Calculated properties

Calculations on rhombohedral CoPd3Pt3 (R3m) (nonmagnetic calculation) with DFT-PBEsol yield a cell volume per atom of 14.2 A^3/atom.

With PET-OMat-S (machine-learned potential), we obtain for triclinic CaMg2CdTe3Se (P1) a cell volume per atom of 29.2 A^3/atom.

With DFT-PBEsol, we obtain for monoclinic Ni3AgSn2Sb (Cm) a cell volume per atom of 16.9 A^3/atom.

Calculations on trigonal ZrTi2Pt3Si3 (P3m1) (ε_biax = +1% in the (0001) plane) with PET-OMat-S+D3(BJ) (machine-learned potential) yield a cell volume per atom of 17.4 A^3/atom.

Calculations on rhombohedral Co2AuSn4 (R-3m) (P = 2.5 GPa) with DFT-PBEsol yield a cell volume per atom of 18.6 A^3/atom.

Calculations on tetragonal Ti3Fe2Pd (P4/mmm) (ε_biax = +2% in the (001) plane) with MACE-MPA-0 (machine-learned potential) yield a cell volume per atom of 14.0 A^3/atom.

Calculations on monoclinic LaMgHfAs3 (P2_1/m) with DFT-PBEsol yield a cell volume per atom of 22.5 A^3/atom.

Calculations on CaCuBi (P4/nmm) with DFT-r2SCAN yield a cell volume per atom of 24.4 A^3/atom.

Calculations on PdSn (P6/mmm) with MACE-MPA-0 (machine-learned potential) yield a cell volume per atom of 21.1 A^3/atom. As measured, PdSn (Pnma) has a volume of 18.74 Å³/atom (diffraction).

Calculations on tetragonal TaMnPd6 (P4/mmm) with DFT-r2SCAN yield a cell volume per atom of 15.0 A^3/atom.

Calculations on A15 V3Pd (Pm-3n) with PET-OMat-S (machine-learned potential) yield a cell volume per atom of 13.9 A^3/atom. When it is measured, the volume is 14.07 Å³/atom (diffraction).

Calculations on monoclinic C2H6Zn (P2_1/c) (P = 4 GPa) with rVV10 yield a cell volume per atom of 7.8 A^3/atom.

With DFT (LDA), we obtain for AgAl2S3I (Cm) a cell volume per atom of 22.9 A^3/atom.

With SOGGA, we obtain for tetragonal SrMoNO2 (P4/mmm) a cell volume per atom of 12.2 A^3/atom.

Calculations on tetragonal CoPt3Al12 (P4/mmm) with MS1 yield a cell volume per atom of 14.5 A^3/atom.

With non-SCC DFTB (tight binding), we obtain for β-cristobalite SiO2 (I-42d) a cell volume per atom of 14.1 A^3/atom. Experiment gives SiO2 (P3221) a volume of 13.03 Å³/atom (diffraction).

With DFT-r2SCAN, we obtain for monoclinic ZrCo3Ge4 (Pm) a cell volume per atom of 14.5 A^3/atom.

With r²SCAN+D3(BJ), we obtain for monoclinic C16H28CuN2O2 (C2/c) (ε_biax = -0.75% in the (100) plane) a cell volume per atom of 8.5 A^3/atom. In experiments on unstrained C16H28CuN2O2 (C2/c), the volume is 9.14 Å³/atom (173 K, diffraction).

Calculations on monoclinic YFeIn (C2/m) (P = 2 GPa) with DFT-PBEsol yield a cell volume per atom of 19.9 A^3/atom.

With DFT-PBEsol, we obtain for orthorhombic MnCo5Tl6 (Cmmm) a cell volume per atom of 16.2 A^3/atom.

With optB88-vdW, we obtain for tetragonal W2NbAl5 (I4/mmm) a cell volume per atom of 16.0 A^3/atom.

Calculations on tetragonal NdCuIn3 (I4mm) with LDA+U yield a cell volume per atom of 21.8 A^3/atom.

Calculations on orthorhombic Ta2Si2CGe3 (Cmm2) with PET-MAD-S 1.6 (machine-learned potential) yield a cell volume per atom of 17.4 A^3/atom.

With SevenNet-0 (machine-learned potential), we obtain for orthorhombic EuZnIn (Imm2) (ε_biax = +1.6% in the (001) plane) a cell volume per atom of 25.9 A^3/atom.

Calculations on monoclinic CuNCO (P2_1/m) (ε_biax = +1.5% in the (001) plane) with PET-OMat-S+D3(BJ) (machine-learned potential) yield a cell volume per atom of 13.6 A^3/atom.

Calculations on trigonal Cd2SeTe (P3m1) (ε_biax = +3% in the (11-20) plane) with DFT-r2SCAN yield a cell volume per atom of 33.0 A^3/atom.

Calculations on rhombohedral Zr5Zn2C3 (R-3m) with DFT-HSE06 yield a cell volume per atom of 16.4 A^3/atom.

With PET-OMat-S (machine-learned potential), we obtain for MnCoZn2 (I4/mmm) a cell volume per atom of 12.9 A^3/atom.

With EAM (force field), we obtain for Fe3Co3Pd2 (P4mm) a cell volume per atom of 12.2 A^3/atom.

With MACE-MPA-0 (machine-learned potential), we obtain for monoclinic Zr2N2O (C2/m) (ε_biax = +1% in the (100) plane) a cell volume per atom of 12.7 A^3/atom.

With DFT-PBEsol, we obtain for Be3Hg3SeTe5 (P3m1) (-1% uniaxial strain along [0001]) a cell volume per atom of 27.0 A^3/atom.

Calculations on HfMn2Cu3 (P4/mmm) with MACE-MPA-0 (machine-learned potential) yield a cell volume per atom of 14.6 A^3/atom.